## Sr₃Pd₂O₅ (space group Immm)
HSE06 with spin-orbit coupling results
calculated band gap: 1.47 eV

## Li₂ZnGaAlS₅ (space group C2)
HSEsol results
calculated band gap: 4.08 eV

## V₂O₅ (space group C2/m)
HSE06 results
calculated band gap: 3.19 eV
observed: V2O5 (Pmmn): band gap = 2.2 eV

## Li₆ZnSi₃Te₂Se₈ (space group C2)
HSE06 results
calculated band gap: 3.06 eV

## MnIr2Al4 (space group R-3m)
r²SCAN results
calculated band gap: 0.00 eV

## calcite-type GaBO3 (space group R-3c)
DD-r²SCANH with spin-orbit coupling results
calculated band gap: 7.92 eV

## Ba4As2Te (space group I-42d)
HSE06 results
calculated band gap: 1.76 eV

## Sr₄Bi₂S₇ (space group R3̄m)
HSE06+D3 results
calculated band gap: 1.68 eV

## InAl2N3 (space group Cmc21)
DD-RSH-CAM with spin-orbit coupling results
calculated band gap: 4.06 eV

## RbNi₁₂CuZn₉Sb₂ (space group Pmm2)
r²SCAN results
calculated band gap: 0.00 eV

## MnCo₁₀B₃ (space group Fm3̄m)
r²SCAN results
calculated band gap: 0.00 eV

## ScZrAsP (space group P4/nmm)
r²SCAN+rVV10 results
calculated band gap: 0.00 eV

## Sc₅Se₂S₆ (space group P4₃32)
r²SCAN+rVV10 results
calculated band gap: 0.00 eV

## Ga2Al8As5P5 (space group P1)
HSE06 results
calculated band gap: 2.37 eV

## InSi₂₃ (space group Pm3̄n)
r²SCAN results
calculated band gap: 0.00 eV

## ZrNb6Al5 (space group P6/mmm)
r²SCAN results
calculated band gap: 0.00 eV

## BeAlGeN₃ (space group Cmc2₁)
r²SCAN results
calculated band gap: 3.81 eV

## Na₁₃Nb₄O₁₇ (space group P1̄)
HSE06 results
calculated band gap: 3.17 eV

## tetragonal perovskite PbVO₃
HSE06 results
calculated band gap: 3.03 eV

## Sc₂MgN (space group P6₃/mmc)
r²SCAN results
calculated band gap: 0.00 eV

## Na₂Ra₂BaHgAs₂S₂ (space group P3̄m1)
HSE06 results
calculated band gap: 1.57 eV

## Rb₈Zn₈Mo₁₂O₄₇(O₂) (space group P1)
r²SCAN results
calculated band gap: 3.53 eV

## K₂BaSiTe₄ (space group I4̄2m)
HSE06 results
calculated band gap: 1.81 eV

## AcInO₃ (space group Pnma)
an optimally tuned hybrid with spin-orbit coupling results
calculated band gap: 4.51 eV

## rock salt RbI (space group Fm3̄m)
HSE06 results
calculated band gap: 4.93 eV
observed: optical gap = 5.7 eV (lowest absorption peak)

## MnAl₇Nb₈O₃₁F (space group Pm)
HSE06 results
calculated band gap: 2.27 eV

## AgInTe₂ (space group I4̄2d)
HSE06+D3 results
calculated band gap: 1.12 eV
observed: band gap = 0.99 eV (300 K, indirect, absorption)

## BaLu2Te4 (space group Pnma)
HSE06 results
calculated band gap: 1.40 eV

## BaBeO₂ (space group Cmce)
HSEsol results
calculated band gap: 5.55 eV

## AlTi₁₅O₃₂ (space group I4̄m2)
HSE06 results
calculated band gap: 0.50 eV

## CaHg₃Cd₃O₆(OH)Cl (space group C2/m)
HSE06 results
calculated band gap: 1.70 eV

## Mn₅Co₆Si (space group Immm)
r²SCAN results
calculated band gap: 0.00 eV